[vdW-DF3-opt1] Al3CuTi2 (space group Cmmm): volume = 14.8 Å³/atom
[rVV10] Mo2HfO8 (space group P-3m1), -2.4% biaxial strain in the (0001) plane: volume = 16.3 Å³/atom
[vdW-DF3-opt1] rutile GeO2 (space group P42/mnm): volume = 9.5 Å³/atom; vs experiment: volume 9.23 Å³/atom (diffraction)
[DFT (LDA)] ZnRbAs (space group P6_3/mmc): volume = 26.4 Å³/atom